Simulation summary

At the PBEsol level, tetragonal AgGa2PSe2 (I-4m2) (-0.5% (001) biaxial strain) shows a ΔE vs. the undeformed cell of 0.339 meV per atom and an average in-plane stress (tensile positive) of -0.411 GPa.
According to LDA, monoclinic C6H8P8S8 (C2/m) (P = 3 GPa) has a density of states within about 0.4 eV of the Fermi energy of 0.183 states/eV per atom.
At the PBEsol level, rhombohedral BiCsS2 (R3m) shows a B0 of 40 GPa.
At the PBEsol+D3(BJ) level, monoclinic Cd3Cl3P (Pm) shows a computed energy gap of 1.20 eV. Measurements on Cd3Cl3P (phase not stated) find an optical gap of 2.7 eV (UV-visible absorption).
According to r2SCAN, monoclinic Co3Ge2Ni3Si4 (Pm) (+2.25% [100]/[010] shear strain) has an avg. NN distance rNN of 2.307 Å, a shortest Ni–neighbor distance in the first coordination shell of 2.305 Å and a distance from Ni to its farthest first-shell neighbor of 2.977 Å.
According to r2SCAN, hcp cobalt (parallel spin configuration) has an atomic volume of 10.7 Å³/atom. Experimentally, Co (P63/mmc) has a volume of 11.08 Å³/atom (diffraction).
According to optB88-vdW, monoclinic K2CN2 (potassium cyanamide) (C2/m) (remark: doubtful) has a hole eff. mass (directional harmonic avg.) of 3.016 m_0.
At the HSE06 level, cubic CdF3Na (Pm-3m) shows an atomic volume of 16.9 Å³/atom.
At the SCAN+rVV10 level, hexagonal Al3Hf3Hg2Ir (P-62m) (P = 12 GPa) shows a density of states within about 0.2 eV of the Fermi energy of 0.305 states/eV per atom.
At the r2SCAN-L level, cubic C2Co6GaMg (Fm-3m) (ferromagnetic) shows a magnetization M of 0.14 μB/atom.
According to r2SCAN, orthorhombic AgAu2CuSn2 (Immm) (under uniaxial strain of +2% in the [100] direction) has a distance from Cu to its farthest first-shell neighbor of 3.002 Å and an average Poisson strain of -0.726 %.
At the PBEsol+D3(BJ) level, SrCd3Al2 (P6/mmm) shows a density of states within about 0.2 eV of the Fermi energy of 0.334 states/eV per atom.
At the MACE-MPA-0 (machine-learned potential) level, hexagonal AlAu2 (P63/mmc) shows an atomic volume of 17.0 Å³/atom.
At the PBEsol level, rhombohedral Co4Si3Zn (R3) (-2.4% (0001) biaxial strain) shows an atomic volume of 10.6 Å³/atom.
According to SG4, RbTlCu4Cl4I2 (Pm) has a conduction-band effective mass of 0.62 m_0.
At the HSE06 level, MgTe (F-43m) (-1.5% uniaxial strain along [111]) shows a computed lowest direct bandgap of 3.203 eV, a median optical transition energy E_med of 5.914 eV, a ΔE vs. the undeformed cell of 1.145 meV per atom and a σ (uniaxial, tension positive) of -0.718 GPa. Experimentally, unstrained MgTe (F-43m) has a band gap of 3.5 eV (quoted in the Experimental column of Table 1).